DFT results

[GGA-PBEsol] hcp Re (P63/mmc): volume = 14.6 Å³/atom; vs experiment: volume 14.71 Å³/atom (diffraction)
[r²SCAN] orthorhombic AuTe₂I (Pmma, No. 51), (001)-plane biaxial strain: -2.4%: volume = 31.2 Å³/atom; vs experiment: unstrained AuTe2I (Pmma): volume 30.24 Å³/atom (diffraction)